r2SCAN+rVV10 gives InSnSe in R-3m an E_form of -0.36 eV/atom. DFT-HSE06 predicts that monoclinic LaVO4 has a calculated band gap Eg of 5.27 eV. When it is measured, the band gap is 3.5 eV (monoclinic monazite, powder). G0W0 with spin-orbit coupling gives BaBi2O4 in C2/m a calculated band gap Eg of 4.01 eV. DFT-r2SCAN gives LiPd6Pt in Fm-3m (remark: the magnetic order is undecided) a maximum local magnetic moment of 0.20 Bohr magnetons, a magnetisation μ0M of 0.13 T, an absolute value of the spin polarization at EF of 6 % and a lowest energy among non-FM spin configurations, referenced to FM of 0.0 meV per magnetic atom. r2SCAN+rVV10 predicts that Cu2Al2Se3S in C2 has a theoretical density of 4.56 g/cm^3, a decomposition energy (negative if stable) of 4 meV per atom and a cohesive energy per atom of 4.15 eV/atom. DFT-HSE06 predicts that CdSc2Se4 in Fd-3m has a calculated minimum direct band gap of 1.37 eV, a calculated electronic band gap Eg with SOC included of 1.21 eV, a theoretical density of 4.80 g/cm^3 and a decomposition energy (negative if stable) of -5 meV per atom. DFT-HSE06 gives Nb2Pd3Se8 in Pbam a calculated band gap Eg of 0.91 eV. DFT-r2SCAN gives NaSi in C2/c a modulus of elasticity in shear of 11 GPa and a Young's modulus (Y) of 28 GPa. r2SCANh gives Mg8Cd8O15Se in P1 a mean atomic volume of 11.7 Å3/atom. r2SCAN (on a learned potential's structures, which DFT didn't relax again where its forces were small, with any size correction from that potential's own relaxations) predicts that Zr3WN6 in Ia-3 (ion: Cu, by: interstitial, directions: 1) (remark: here with no correction for the supercell's size) has a copper interstitial migration energy along the most favorable pathway of 0.701 eV. DFT-r2SCAN gives Ba2TaO5 in Pnma a bulk modulus K of 83 GPa. DFT-r2SCAN gives Fe2Co3Si in P-3m1 a maximum local magnetic moment of 3.14 Bohr magnetons, a magnetisation μ0M of 1.88 T, an absolute value of the spin polarization at EF of 23 % and a lowest energy among non-FM spin configurations, referenced to FM of 114 meV per magnetic atom.